{"formula": "tetragonal CuSnO2", "sg": "#99", "case": "two-dimensional crystal, 3 layers", "xc": "r²SCAN", "remark": "doubtful", "density of states within about 0.2 eV of the Fermi energy [states/eV per atom]": 0.266}
{"formula": "cubic Co", "sg": "#225", "xc": "GGA-PBE", "density of states within about 0.2 eV of the Fermi energy [states/eV per atom]": 1.121, "⟨v_F⟩ [10⁵ m/s]": 3.841, "DOS spin polarization near E_F [%]": -73.42, "highest spin magnetic moment among all atomic sites [Bohr magnetons]": 1.692, "lab value": "Co (cubic close-packed (fcc), nanocrystalline, Fm-3m): ordered moment 1.8 μB (film, 21.6 nm, for Co, 300 K, SQUID magnetometry)"}
{"formula": "Sr2N", "sg": "R-3m", "case": "(11-20) surface, 9.5 Å film", "xc": "r2SCAN+D3(BJ)", "density of states within about 0.2 eV of the Fermi energy [states/eV per atom]": 0.355}
{"formula": "L12-ordered PtFe3(111)", "case": "6.4 Å film", "xc": "GGA-PBEsol", "density of states within about 0.2 eV of the Fermi energy [states/eV per atom]": 1.311, "DOS spin polarization near E_F [%]": -64.01, "highest spin magnetic moment among all atomic sites [Bohr magnetons]": 2.801}
{"formula": "C49 TiSi2", "xc": "GGA-PBEsol", "density of states within about 0.2 eV of the Fermi energy [states/eV per atom]": 0.270}
{"formula": "rutile CrO2(100)", "sg": "#136", "case": "8.8 Å film", "xc": "GGA-PBEsol", "density of states within about 0.2 eV of the Fermi energy [states/eV per atom]": 0.373, "DOS spin polarization near E_F [%]": 99.95, "highest spin magnetic moment among all atomic sites [Bohr magnetons]": 2.134}
{"formula": "cubic GaInPt", "sg": "#216", "xc": "GGA-PBE", "density of states within about 0.2 eV of the Fermi energy [states/eV per atom]": 0.383, "⟨v_F⟩ [10⁵ m/s]": 10.85}
{"formula": "orthorhombic NiSi(010)", "sg": "#59", "case": "6.5 Å film", "xc": "GGA-PBEsol", "density of states within about 0.2 eV of the Fermi energy [states/eV per atom]": 0.347}
{"formula": "InSb", "sg": "Pmmn", "case": "(010) surface, 12.0 Å film", "xc": "GGA-PBE", "remark": "doubtful", "density of states within about 0.2 eV of the Fermi energy [states/eV per atom]": 0.356}
{"formula": "Ag2LiGe", "case": "(110) thin film, about 9 Å thick, with In for the outermost Ag", "xc": "GGA-PBE", "density of states within about 0.2 eV of the Fermi energy [states/eV per atom]": 0.268}
{"formula": "tetragonal VTaC2(110)", "sg": "#123", "case": "10.8 Å film", "xc": "WC", "density of states within about 0.2 eV of the Fermi energy [states/eV per atom]": 0.516}
{"formula": "rhombohedral Nb2CS2", "sg": "#166", "xc": "r2SCAN+D3(BJ)", "density of states within about 0.2 eV of the Fermi energy [states/eV per atom]": 0.307}
{"formula": "hexagonal SnCu3(0001)", "sg": "#194", "case": "8.5 Å film", "xc": "GGA-PBEsol", "density of states within about 0.2 eV of the Fermi energy [states/eV per atom]": 0.283}
{"formula": "L11 CuPt(11-20)", "sg": "#166", "case": "6.8 Å film", "xc": "GGA-PBEsol", "density of states within about 0.2 eV of the Fermi energy [states/eV per atom]": 0.650}
{"formula": "monoclinic NiPtGe2(010)", "sg": "#11", "case": "3.6 Å film", "xc": "LDA", "density of states within about 0.2 eV of the Fermi energy [states/eV per atom]": 0.521}
{"formula": "TaBaS3", "case": "(10-10) thin film, about 12 Å thick, with Te for the outermost S", "xc": "LDA+SOC", "remark": "doubtful", "density of states within about 0.2 eV of the Fermi energy [states/eV per atom]": 0.344}
{"formula": "monoclinic WNbS3Se", "sg": "#8", "case": "two-dimensional crystal, 1 layer", "xc": "r2SCAN+D3(BJ)", "density of states within about 0.2 eV of the Fermi energy [states/eV per atom]": 0.388}
{"formula": "orthorhombic NiTiSi2", "sg": "#31", "xc": "GGA-PBEsol", "density of states within about 0.2 eV of the Fermi energy [states/eV per atom]": 0.360}
{"formula": "monoclinic CuAuHf4(100)", "sg": "#12", "case": "5.7 Å film", "xc": "revPBE", "density of states within about 0.2 eV of the Fermi energy [states/eV per atom]": 2.186}
{"formula": "Ge2P2Te", "sg": "P-3m1", "case": "sheet, 3 layers", "xc": "GGA-PBEsol", "density of states within about 0.2 eV of the Fermi energy [states/eV per atom]": 0.395}
{"formula": "CuAl2", "case": "(100) thin film, about 13 Å thick, with Ir for the outermost Cu", "xc": "GGA-PBEsol", "density of states within about 0.2 eV of the Fermi energy [states/eV per atom]": 0.387}
{"formula": "SrHg", "case": "(110) film, about 8 Å thick", "xc": "GGA-PBEsol", "density of states within about 0.2 eV of the Fermi energy [states/eV per atom]": 0.904}
{"formula": "monoclinic NiCoSi2", "sg": "#4", "xc": "optB86b-vdW", "density of states within about 0.2 eV of the Fermi energy [states/eV per atom]": 0.417}
{"formula": "VFeB2", "sg": "Amm2", "case": "(010) surface, 4.5 Å film", "xc": "GGA-PBE", "density of states within about 0.2 eV of the Fermi energy [states/eV per atom]": 1.035, "DOS spin polarization near E_F [%]": -18.48, "highest spin magnetic moment among all atomic sites [Bohr magnetons]": 1.891}
{"formula": "InSbTe3", "sg": "R3m", "xc": "PBEsol+D3(BJ)", "remark": "doubtful", "density of states within about 0.2 eV of the Fermi energy [states/eV per atom]": 0.175}
{"formula": "MnFe3", "sg": "P-6m2", "xc": "PW91", "density of states within about 0.2 eV of the Fermi energy [states/eV per atom]": 1.227, "⟨v_F⟩ [10⁵ m/s]": 3.252}
{"formula": "hexagonal ZrHfC2(11-20)", "sg": "#187", "case": "8.3 Å film", "xc": "GGA-PBEsol", "density of states within about 0.2 eV of the Fermi energy [states/eV per atom]": 0.380}
{"formula": "hexagonal RhB(10-10)", "sg": "#194", "case": "8.7 Å film", "xc": "GGA-PBE", "density of states within about 0.2 eV of the Fermi energy [states/eV per atom]": 0.227}
{"formula": "rhombohedral MnW3(0001)", "sg": "#166", "case": "4.5 Å film", "xc": "LDA", "density of states within about 0.2 eV of the Fermi energy [states/eV per atom]": 0.905, "DOS spin polarization near E_F [%]": 5.72, "highest spin magnetic moment among all atomic sites [Bohr magnetons]": 2.485}
{"formula": "VAlO3", "sg": "R-3", "case": "(0001) surface, 18.2 Å film", "xc": "GGA-PBEsol", "density of states within about 0.2 eV of the Fermi energy [states/eV per atom]": 0.651, "DOS spin polarization near E_F [%]": 99.67, "highest spin magnetic moment among all atomic sites [Bohr magnetons]": 1.329}
{"formula": "Au3Li", "sg": "Pm-3m", "case": "(111) surface, 4.6 Å film", "xc": "PW91", "remark": "doubtful", "density of states within about 0.2 eV of the Fermi energy [states/eV per atom]": 0.259}
{"formula": "PtCu5", "sg": "C2/m", "case": "(100) surface, 15.7 Å film", "xc": "r²SCAN", "density of states within about 0.2 eV of the Fermi energy [states/eV per atom]": 0.329}